Computed values

Formula & Symmetry & Case & measured & Functional & Result \\
\hline
CrAu$_{12}$In$_{3}$ & P4/mmm & point defect Cd$_\text{In}$ (site 1 of 2), sublattice concentration 1/6 & - & DFT-r2SCAN & a 4.139 Å; cell length c 16.83 Å; ⟨d$_{NN}$⟩ (dopant site, 12-fold coordination) 2.952 Å; atomic volume change ΔΩ/Ω$_{0}$ -0.241 % \\
ordered Hf$_{0.75}$Zr$_{0.25}$Fe & P4/mmm & - & - & DFT-r2SCAN & a 3.132 Å; cell length c 12.53 Å; density 11.49 g/cm3; average nearest-neighbor distance 2.709 Å; shortest interatomic distance 2.705 Å \\
Be$_{3}$Cd$_{2}$Zn$_{2}$Se$_{7}$ & Cm & - & - & DFT-r2SCAN & a 6.805 Å; b 3.929 Å; cell length c 23.06 Å \\
InGa$_{5}$N$_{5}$As & Cm & - & - & DFT-r2SCAN & a 12.56 Å; b 3.361 Å; cell length c 8.077 Å \\
Ca$_{2}$MnI$_{6}$ & - & point defect Co$_\text{Mn}$ in a sheet, sublattice concentration 1/4 & - & DFT-r2SCAN & a 7.606 Å; geometric thickness (center to center of the outermost atoms) 3.454 Å; ⟨d$_{NN}$⟩ (dopant site, 6-fold coordination) 2.853 Å; areal strain based on area per atom -0.491 % \\
rhombohedral LaGaO$_{3}$ & - & point defect Ru$_\text{Ga}$, sublattice concentration 1/8 & - & DFT-r2SCAN & a 5.559 Å; cell length c 13.32 Å; ⟨d$_{NN}$⟩ (dopant site, 6-fold coordination) 2.043 Å; atomic volume change ΔΩ/Ω$_{0}$ 0.762 % \\
BaMgAg & I4/mmm & - & - & DFT-r2SCAN & a 4.752 Å; cell length c 16.90 Å \\
Rb$_{2}$LiAsO$_{4}$ & Cmc2$_{1}$ & - & a = 5.821, c = 7.924 Å (Guinier-Simon X-ray powder diffraction, on the paper's own axes) & DFT-HSE06 & a 5.825 Å; b 11.87 Å; cell length c 7.900 Å \\
Y3RhSi3 & P-1 & - & - & DFT-r2SCAN & a 4.226 Å; b 5.697 Å; cell length c 12.86 Å \\
vysotskite (PdS) & P42/m & Sb substituting for Pd (site 2 of 3), 6.25% Sb & - & DFT-r2SCAN & a 6.555 Å; cell length c 6.653 Å; ⟨d$_{NN}$⟩ (dopant site, 4-fold coordination) 2.622 Å; atomic volume change ΔΩ/Ω$_{0}$ 2.774 % \\
hexagonal HfB$_{2}$ & - & point defect Li$_\text{Hf}$, sublattice concentration 1/8 & - & DFT-r2SCAN & a 3.123 Å; cell length c 3.480 Å; ⟨d$_{NN}$⟩ (dopant site, 12-fold coordination) 2.497 Å; atomic volume change ΔΩ/Ω$_{0}$ -0.801 % \\
Ga2Al2PAs3 & Pmm2 & Sb substituting for As (site 1 of 2), 1 in 12 & - & DFT-r2SCAN & a 3.996 Å; b 7.994 Å; cell length c 5.647 Å; ⟨d$_{NN}$⟩ (dopant site, 4-fold coordination) 2.594 Å; atomic volume change ΔΩ/Ω$_{0}$ 1.604 % \\
IrIn$_{3}$ & P4$_{2}$/mnm & - & a = 6.993, c = 7.191 Å (single crystal, single-crystal XRD) & DFT-r2SCAN & a 7.039 Å; cell length c 7.255 Å \\
Hf$_{3}$FeCo$_{8}$ & R3m & - & - & DFT-PBEsol & a 4.740 Å; cell length c 23.23 Å \\
ordered K$_{0.5}$Na$_{0.5}$CdSb & P-3m1 & point defect Cs$_\text{K}$, sublattice concentration 1/4 & - & DFT-r2SCAN & a 4.863 Å; cell length c 9.058 Å; ⟨d$_{NN}$⟩ (dopant site, 6-fold coordination) 3.860 Å; atomic volume change ΔΩ/Ω$_{0}$ 2.192 % \\
Y$_{2}$I$_{3}$ & C2/m & - & - & r2SCAN+D3(BJ) & a 18.74 Å; b 4.069 Å; cell length c 10.91 Å \\
Sc$_{2}$SbSe & R-3m & point defect Bi$_\text{Sc}$, sublattice concentration 1/14 & - & DFT-r2SCAN & a 4.034 Å; cell length c 20.00 Å; ⟨d$_{NN}$⟩ (dopant site, 6-fold coordination) 3.092 Å; atomic volume change ΔΩ/Ω$_{0}$ 2.792 % \\
Al & I4/mmm & Ir substituting for Al, 6.25% Ir & - & DFT-PBEsol & a 2.805 Å; cell length c 3.967 Å; ⟨d$_{NN}$⟩ (dopant site, 12-fold coordination) 2.775 Å; atomic volume change ΔΩ/Ω$_{0}$ -3.485 % \\
A15 Mo$_{3}$Si & - & vanadium replacing silicon, sublattice concentration 1/8 & - & DFT-r2SCAN & a 4.896 Å; ⟨d$_{NN}$⟩ (dopant site, 12-fold coordination) 2.750 Å; atomic volume change ΔΩ/Ω$_{0}$ 0.652 % \\
Pd$_{2}$B & Pnnm & point defect Ni$_\text{Pd}$, 25% Ni doping & - & DFT-r2SCAN & a 4.639 Å; b 4.986 Å; cell length c 3.105 Å; ⟨d$_{NN}$⟩ (dopant site, 3-fold coordination) 1.972 Å; atomic volume change ΔΩ/Ω$_{0}$ -5.789 % \\
In$_{2}$PbCl$_{2}$Br$_{2}$ & P-1 & - & - & rVV10 & a 4.310 Å; b 7.414 Å; cell length c 8.268 Å \\
PbSn2S2Se & P21 & - & - & DFT-PBEsol & a 5.972 Å; b 5.944 Å; cell length c 9.280 Å \\
SnSi$_{11}$ & C222 & - & - & DFT-r2SCAN & a 5.534 Å; b 16.60 Å; cell length c 5.535 Å \\
La$_{2}$IrPd & Fm-3m & point defect Mn$_\text{Ir}$, sublattice concentration 1/8 & - & DFT-r2SCAN & a 7.270 Å; ⟨d$_{NN}$⟩ (dopant site, 8-fold coordination) 3.275 Å; atomic volume change ΔΩ/Ω$_{0}$ 1.360 % \\